First-principles data

r2SCAN+rVV10 gives fluorite titanium(IV) oxide (Fm-3m, cubic) an electron band mass of 0.81 m_0. Experimentally, TiO2 (anatase, I41/amd) has an electron mass of 1 m_e (single crystal).

DFT (PBEsol) gives Al2GaBNSb3 (Amm2) a cell volume per atom of 21.0 Å³/atom.

HSE06@PBE predicts that hexagonal Bi2InGaO6 (P-6m2, hexagonal) (at a pressure of 3 GPa) has a computed E_g^dir of 3.155 eV.

DFT (PBEsol) gives monoclinic MgCd2ZnS4 (Pm, monoclinic) (ε_biax = +2.4% in the (001) plane) an electron band mass of 0.16 m_0.

DFT (PBE) predicts that monoclinic Ti4Ni4GeSi3 (Pm, monoclinic) (at a pressure of 12 GPa) has a D(E) averaged from about 0.4 eV below to about 0.4 eV above E_F of 0.484 states/eV per atom.

DFT (PBE) predicts that orthorhombic MgCuF4 (Cmmm, orthorhombic) has a density of 3.920 g/cm^3, an avg. NN distance r_NN of 2.008 Å, an a of 6.573 Å, a b-axis length of 6.655 Å, a cell length c of 3.173 Å and a ⟨d_NN⟩ (Cu site, 6-fold coordination) of 2.049 Å.

MACE-MPA-0 (machine-learned potential) gives TiSiO4 (P21) (remark: without LO-TO splitting) a highest-frequency Γ mode without LO–TO splitting of 1066 cm⁻¹.

HSE06+D3(BJ) predicts that 4H-carborundum (at a pressure of 6 GPa) has a computed E_g^dir of 4.425 eV. Experiment gives SiC (cubic, F-43m) at ambient pressure a smallest direct gap of 6.0 eV (300 K).

DFT (PBE) gives tetragonal Lu12Ni2Sn3 (I4/mmm, tetragonal) an E_f of -0.41 eV per atom.

MACE-MPA-0 (machine-learned potential) gives Cu2GaAlO4 (P-3m1) (+3% biaxial strain in the (0001) plane, other dimensions held) a lowest zone-center optical phonon frequency (negative if imaginary) of 57.86 cm⁻¹.

DFT (PBEsol) gives tetragonal SrSnRhO4 (I4mm, tetragonal) (remark: doubtful) a D(E) averaged from about 0.2 eV below to about 0.2 eV above E_F of 0.363 states/eV per atom.

SevenNet-l3i5 (machine-learned potential) gives SrCdHf2O6 (Fm-3m) a cell volume per atom of 14.0 Å³/atom.

HSE06@PBE predicts that orthorhombic diyttrium triselenide (Y2Se3) (Pnma, orthorhombic) (ε_biax = -1% in the (001) plane) has a computed bandgap of 1.14 eV.

DFT (PBE) gives MnCoNi6 (P4/mmm) an a of 3.544 Å, a cell length c of 7.120 Å, a density of 8.652 g/cm^3 and an avg. NN distance r_NN of 2.488 Å.

WC gives tetragonal Zr2CrB2 (P4/mbm, tetragonal) (ferromagnetic) a D(E) averaged from about 0.2 eV below to about 0.2 eV above E_F of 0.730 states/eV per atom, a spin polarization near the Fermi level of -45.06 % and a largest local magnetic moment (spin contribution) of 0.876 μB.

WC predicts that trigonal ScCuS2 (P3m1, trigonal) has a cell volume per atom of 17.7 Å³/atom. As measured, it has a volume of 18.40 Å³/atom (diffraction).

DFT (r2SCAN) gives trigonal ordered Ta1.5Nb1.5C2 (P3m1, trigonal) (lattice parameters set to Hf3Nb3C4 values) an avg. NN distance r_NN of 2.209 Å and a mean distance between the Ta site and its first-shell neighbors of 2.270 Å.

DFT (r2SCAN) gives TeSeO6 (Pmma) (on the lattice of WSeO6) a computed bandgap of 0.00 eV.

DFT-LDA gives monoclinic Mo5CrN6 (C2/m, monoclinic) (ε_biax = -3% in the (001) plane) a D(E) averaged from about 0.4 eV below to about 0.4 eV above E_F of 0.547 states/eV per atom.

hybrid DFT (HSE06) gives Sb4S3Te3 (P2/m) (remark: doubtful: the k-points may have missed a band edge, or a crossing of bands) a computed E_g^dir of 0.239 eV.

DFT (PBE) gives tetragonal Hf2Si2SeS (P4mm, tetragonal) (+1.5% axial strain along [001] at fixed cross-section) (remark: without LO-TO splitting) a highest-frequency Γ mode without LO–TO splitting of 346 cm⁻¹.

rev-vdW-DF2 gives CdI2-type platinum(IV) selenide (lattice parameters set to PtS2 values) a D(E) averaged from about 0.2 eV below to about 0.2 eV above E_F of 0.296 states/eV per atom and an average Fermi velocity of 4.951 10⁵ m/s.

rVV10 predicts that TaNbS4 (P-6m2) (+2.4% biaxial strain in the (0001) plane, other dimensions held) (remark: without LO-TO splitting) has a highest-frequency Γ mode without LO–TO splitting of 371 cm⁻¹.

rev-vdW-DF2 predicts that wurtzite AlSb (P63mc) has an electron band mass of 0.15 m_0. Experimentally, AlSb (F-43m) has an electron mass of 0.3 m_e (mean value).

SevenNet-0 (machine-learned potential) predicts that tetragonal PbSrTiSnO6 (P4/mmm, tetragonal) has an E_f of -2.28 eV per atom.

PBE+D3(BJ) gives tetragonal ordered Ba0.5Sr0.5F2 (P4/mmm, tetragonal) (ε_biax = -1% in the (100) plane) a strain energy of 1.083 meV per atom and a mean biaxial stress (tension positive) of -1.017 GPa.

DFT (PBEsol) predicts that BAl3N4 (C2/m) has a ⟨d_NN⟩ (B site, 3-fold coordination) of 1.575 Å.

DFT (r2SCAN) predicts that monoclinic ScVMo2 (P2/m, monoclinic) has a cell volume per atom of 16.1 Å³/atom.

DFT (PBE) gives rhombohedral AgCrSSe (R3m, rhombohedral) (at a pressure of 1.5 GPa) a net spin moment of 0.75 Bohr magnetons per atom.

SevenNet-0 (machine-learned potential) predicts that trigonal Fe2Co5Pt3 (P3m1, trigonal) has a cell volume per atom of 12.9 Å³/atom.

DFT (PBEsol) predicts that CaGe2 (I4/mmm) has a D(E) averaged from about 0.2 eV below to about 0.2 eV above E_F of 0.421 states/eV per atom, an average Fermi velocity of 8.947 10⁵ m/s, a VRH shear modulus G of 20.07 GPa, a Hill-averaged Young's modulus of 53.76 GPa, a ΔE (vs. R-3m phase) of 162.8 meV per atom and a Poisson's ratio (Voigt–Reuss–Hill average) of 0.339.

PBE+U predicts that EuCo6Sn6 (P6/mmm) has a largest local magnetic moment (spin contribution) of 6.710 μB.